Calculated properties

formula  symmetry  case  expt.  method  remark  result
CoNi2Cu3  Pmmm  -2% uniaxial strain along [010]  -  PBE  -  calculated band-gap energy 0.0 eV
rhombohedral HgZnSSe  No. 160  -  -  Stillinger-Weber (force field)  -  bulk modulus 71 GPa
TaO4  P4/mcc  -  -  PBE  doubtful: it includes the strain energy of another functional's geometry  formation energy -1.1 eV/atom
rocksalt tin monoselenide  No. 225  -  volume 27.27 Å³/atom (diffraction)  PBE  -  cell volume per atom 28 A^3/atom
monoclinic ZrO2  P21/c  -1.5% uniaxial strain along [010]  -  PBEsol  -  first-shell Zr bond distance (max.) 2.251 angstrom; average transverse strain 0.720 %
IrV2RuO6  R3  -  -  r2SCAN  -  D(E) averaged from about 0.2 eV below to about 0.2 eV above E_F 0.502 states/eV per atom; DOS spin polarization near E_F 100 %; largest single-site spin moment (m_max) 1.713 μB
Mo2Nb2CN3  P3m1  -  -  PBE  -  crystal density 8.405 g/cm3; mean NN distance 2.201 angstrom; cell parameter a 2.928 angstrom; c-axis lattice parameter 11.49 angstrom; mean bond length between the Nb site and its 6 nearest neighbours 2.225 angstrom
orthorhombic Ni₃Cu  No. 65  -  -  PBEsol  -  magnetization M 0.3 μB/atom